{"formula": "RbKAuAs", "sg": "Ama2, #40", "xc": "PBEsol", "incompressibility [GPa]": 21}
{"formula": "wurtzite ZnO", "xc": "PBEsol", "cell volume per atom [Å3/atom]": 12, "experiment": "volume = 11.90 Å³/atom (298 K, diffraction)"}
{"formula": "CaScNi2As2", "sg": "P-3m1, #164", "case": "on the lattice of CaYNi2As2", "xc": "PBEsol", "ρab (phonon-limited, 300 K) [uOhm cm]": 21.48, "λ": 0.353, "mean free path of electrons at room temperature [nm]": 6.136}
{"formula": "HfTaTi2N4", "sg": "Cmmm", "case": "on the lattice of HfZrTi2N4", "xc": "TM", "density of states within about 0.2 eV of the Fermi energy [states/eV per atom]": 0.446}
{"formula": "CdHg3Zn2S6", "sg": "P3m1", "xc": "PBEsol", "min. optical phonon freq. at Γ (imag. as negative) [cm^-1]": 19.64, "average κL at room temperature [W/m-K]": 1.501, "κ_lat ⊥ c at room temperature [W/m-K]": 1.787, "Tr(κL)/3 at room temperature with zero isotopic mass variance [W/m-K]": 1.520}
{"formula": "TiTa3Nb2C6", "sg": "P3m1, #156", "xc": "MACE-MPA-0 (machine-learned potential)", "C44 [GPa]": 228.9, "Voigt-Reuss-Hill Poisson ratio ν_VRH": 0.252, "polycrystalline longitudinal sound velocity [km/s]": 7.580, "polycrystalline transverse sound velocity [km/s]": 4.364, "Debye temperature derived from elastic moduli [K]": 646.8}
{"formula": "Sb4O7", "sg": "P-1, #2", "xc": "HSE06", "calculated minimum direct energy gap [eV]": 3.973, "modulus of rigidity (Hill average) [GPa]": 37.70, "E_VRH [GPa]": 88.22, "Voigt-Reuss-Hill Poisson ratio ν_VRH": 0.170, "polycrystalline longitudinal sound velocity [km/s]": 3.979, "polycrystalline transverse sound velocity [km/s]": 2.509}
{"formula": "HfNbTa2Ge2", "sg": "Cmcm", "xc": "PBEsol", "density of states within about 0.4 eV of the Fermi energy [states/eV per atom]": 0.471, "modulus of rigidity (Hill average) [GPa]": 63.98, "E_VRH [GPa]": 171.6, "maximum zone-centre vibrational frequency of the computational cell [cm^-1]": 270.9, "Voigt-Reuss-Hill Poisson ratio ν_VRH": 0.341, "polycrystalline longitudinal sound velocity [km/s]": 4.625}